NiCuAg3 in Cm, at 16 GPa
functional: DFT-HSE06
volume: 14 Å³ per atom

PdIn in P213
functional: r²SCAN+SOC
volume: 18 Å³ per atom

MoSi2-type Zr2Pd in I4/mmm
functional: PET-OMat-S (machine-learned potential)
volume: 20 Å³ per atom
lab value: volume = 19.87 Å³/atom (diffraction)

SrInF6 in Fm-3m
functional: DFT-HSE06
volume: 23 Å³ per atom

Cu2SiS3 in Cmc21, +2.25% biaxial strain in the (010) plane
functional: DFT-r2SCAN
volume: 18 Å³ per atom

LiScAuTl in F-43m
functional: PET-OMat-S (machine-learned potential)
volume: 19 Å³ per atom

ordered Cd0.5Hg0.5O in Pmmn
functional: DFT (LDA)
volume: 13 Å³ per atom
lab value: Cd0.5Hg0.5O (C2/m): volume = 15.04 Å³/atom (diffraction)

ZnBiTe in Pmn21
functional: r²SCAN+rVV10
volume: 27 Å³ per atom

InSeI in C2/m
functional: r²SCAN+D3(BJ)
volume: 35 Å³ per atom
lab value: InSeI (I41/a): volume = 36.45 Å³/atom (diffraction)

Si3GeSn2 in I-4m2, +3% biaxial strain in the (001) plane
functional: GFN1-xTB (tight binding)
volume: 26 Å³ per atom

ordered CdTe0.75Se0.25 in P-43m
functional: bond-order (force field)
volume: 32 Å³ per atom

BiSb3Se6 in Pmn21
functional: PET-OMat-S+D3(BJ) (machine-learned potential)
volume: 27 Å³ per atom